DFT results

At the PBE level, the (001) surface of Fe3Ni4 in C2/m (11.6 Å film) shows a magnetic moment per atom of 1.5 μ_B/atom. At the PET-MAD-S 1.6 (machine-learned potential) level, the (11-20) surface of MgGeN2 in R3m (8.0 Å film) shows an E_surf of 1.4 J/m2. According to r2SCAN, a neutral Se vacancy (site 2 of 4) in HfZrSn4S8Se4 in P1 (36-atom cell) (remark: doubtful: the moment doesn't fit the electron count, so bands are partly filled on this k-mesh) has a total spin moment ms of the cell of 1.832 μ_B and a max. atomic spin moment ms of 0.315 μ_B. According to optB88-vdW, Ga substituting for In (10-fold site) in InTe in I4/mcm (1 in 16) (remark: doubtful: it includes the strain energy of another functional's geometry) has a substitutional energy of 0.3 eV. At the LDA level, a sheet of orthorhombic Sb2Se3 in Pnma (2 layers) shows an electron affinity χ of 4.7 eV. In experiments on Sb2Se3 (Pnma), the electron affinity is 4.15 eV. At the rSCAN level, the (100) BaNiS2 surface in P4/nmm (6.5 Å film) (remark: doubtful) shows a density of electronic states g(E) within roughly 0.2 eV on either side of the Fermi level of 0.697 states/eV per atom. According to PBE+D3(BJ), portlandite (CaH2O2) has an atomic volume of 11 Å3/atom. As measured, CaH2O2 (P-3m1) has a volume of 10.97 Å³/atom (298 K, diffraction). At the PET-OMAD-S (machine-learned potential) level, Hf6TaWC8 in I4/mmm shows a GH of 167.0 GPa, a polycrystalline Young's modulus (Hill) of 410.3 GPa, a maximum phonon frequency at Γ (simulation cell) of 685.4 1/cm and an energy relative to the composition-weighted average of Hf3TaC4 and Hf3WC4 in their P4/mmm forms of -1.894 meV atom⁻¹. According to PBEsol+D3(BJ), Ge3Sn2SiN8 in R-3m has a computed max. energy gap near EF of 1.483 eV and a computed energy of the lowest unoccupied state relative to the highest occupied state of 1.483 eV. According to r2SCAN, a neutral H vacancy (site 1 of 3) in Ba2H6CoO6 in P21/c (30-atom cell) has a total spin moment ms of the cell of 5 μ_B and a max. atomic spin moment ms of 2.541 μ_B. According to LDA, Al substituting for Hg in Cd2HgZnSe4 in P1 (1 in 4) (remark: doubtful: it includes the strain energy of another functional's geometry) has a substitutional energy of -0.7 eV. According to bond-order (force field), the (110) zincblende cadmium selenide surface (8.7 Å film) has an E_surf of 0.7 J/m2.